GGA-PBEsol predicts that ordered In0.5Al0.5Sb (P-4m2) has a Debye temperature derived from elastic moduli of 231.2 K.
GGA-PBEsol gives RuPtAgAl (F-43m) a Debye temperature derived from elastic moduli of 293.2 K.
Experiment gives Zr (hcp, P63/mmc) at ambient pressure a Debye temperature of 289 K. GGA-PBEsol gives α-Zr (P63/mmc) (at 4.5 GPa) a Debye temperature derived from elastic moduli of 244.3 K.
WC gives KS2Ti (P-3m1) a Debye temperature derived from elastic moduli of 431.1 K.
GGA-PBEsol gives AgBr2K (P4/mmm) a Debye temperature derived from elastic moduli of 163.0 K.
When B2V (P6/mmm) at ambient pressure is measured, the Debye temperature is 880 K. GGA-PBEsol predicts that hexagonal B2V (at 10 GPa) has a Debye temperature derived from elastic moduli of 1207 K.
DFT-LDA gives ordered Hg0.5Mg0.5S (R3m) a Debye temperature derived from elastic moduli of 211.3 K.
GGA-PBEsol gives Ag3In (Pmm2) a Debye temperature derived from elastic moduli of 199.2 K.
When SiO2 (P42/mnm) at ambient pressure is measured, the Debye temperature is 1183 K (single crystal, from elastic constants, mean sound speed from measured single-crystal elastic constants). GGA-PBEsol gives stishovite (SiO2) (P42/mnm) (at 16 GPa) a Debye temperature derived from elastic moduli of 1206 K.
Experimentally, Au (phase not stated) has a Debye temperature of 165 K (low temperature limit). GGA-PBEsol gives 4H-Au (P63/mmc) a Debye temperature derived from elastic moduli of 157.2 K.
GGA-PBEsol predicts that HgSSe2Zn2 (I-4m2) has a Debye temperature derived from elastic moduli of 227.6 K.